| Crystal | Symmetry | Case | Method | Remark | Result | measured |
|---|---|---|---|---|---|---|
| Ta<sub>4</sub>AuC<sub>2</sub>As | P-6m2 | (11-20) facet, 4.8-Å-thick slab | DFT (PBEsol) | - | workfunction 4.17 eV | - |
| MgZr<sub>6</sub>N | P-1 | substitutional Ti on the Zr site (14-fold site), 1 in every 18 substituted | r2SCAN meta-GGA | - | lattice parameter a 5.271 angstrom; lattice parameter b 5.840 angstrom; c-axis lattice parameter 5.888 angstrom; mean dopant–nearest-neighbour distance 2.087 angstrom; change in average atomic volume -0.978 % | - |
| Ca<sub>3</sub>Pt<sub>2</sub>Rh<sub>2</sub>Ge<sub>4</sub> | Immm | neutral Ca vacancy defect (12-fold site), 33-atom supercell | HSE06 hybrid DFT | - | DOS near E<sub>F</sub> (about ±0.4 eV) 0.316 states/eV per atom | - |
| Fe<sub>8</sub>Pt | I4/mmm | - | MEAM (force field) | - | bulk modulus B<sub>0</sub> 180 GPa | - |
| Co2PtSi2 | - | (100) film, about 13 Å thick (on the ordered crystal's own axes), with Ir for the outermost Co | OFR2 | - | workfunction 4.85 eV | - |
| Rb2PdCl3I | Amm2 | - | DD-RSH-CAM | - | calculated VBM–CBM gap 4.33 eV | - |
| Zn<sub>2</sub>MnPN<sub>4</sub> | Fmm2 | substitutional Si on the P site, 1 in every 4 substituted | r2SCAN meta-GGA | - | calculated width of the largest electronic gap close to E<sub>F</sub> 0.693 eV; calculated ε(lowest unoccupied) − ε(highest occupied) 0.000 eV | - |
| Rb<sub>2</sub>TcCl<sub>2</sub>I<sub>4</sub> | C2/m | (110) facet, 12.2-Å-thick slab | r2SCAN meta-GGA | - | DOS near E<sub>F</sub> (about ±0.2 eV) 1.432 states/eV per atom | - |
| GaAl<sub>6</sub>BN<sub>8</sub> | F-43m | neutral Al vacancy defect, 32-atom supercell | r2SCAN meta-GGA | - | cell spin magnetic moment 3.001 μ_B; maximum local spin moment 0.552 μ_B | - |
| CaIrSn | P-62m | (10-10) facet, 12.4-Å-thick slab | HSE06 hybrid DFT | - | workfunction 2.96 eV | - |
| Sr<sub>2</sub>AuCu | P2<sub>1</sub>/m | (010) facet, 8.9-Å-thick slab | HSE06 hybrid DFT | - | workfunction 2.76 eV | - |
| hexagonal ZrP | - | - | DFT-LDA | - | DOS near E<sub>F</sub> (about ±0.4 eV) 0.296 states/eV per atom | - |
| Ni<sub>3</sub>In | P6<sub>3</sub>/mmc | (10-10) facet, 9.1-Å-thick slab | HSE06 hybrid DFT | - | calculated VBM–CBM gap 0.00 eV | bulk Ni3In (P63/mmc): band gap = 0 eV (a metal, no gap) |
| Sc<sub>2</sub>Ni<sub>3</sub>Zn | P6<sub>3</sub>/mmc | substitutional Mg on the Sc site, 1 in every 12 substituted | DFT (PBEsol) | - | DOS near E<sub>F</sub> (about ±0.4 eV) 0.622 states/eV per atom | - |
| Rb<sub>2</sub>MgFeH<sub>6</sub> | P-3m1 | - | AM05 | doubtful | hole eff. mass (directional harmonic avg.) 9.219 m_0 | - |
| Sn3Si5C2Ge6 | P1 | - | DFT (PBEsol) | - | lattice parameter a 3.851 angstrom; lattice parameter b 6.743 angstrom; c-axis lattice parameter 12.69 angstrom | - |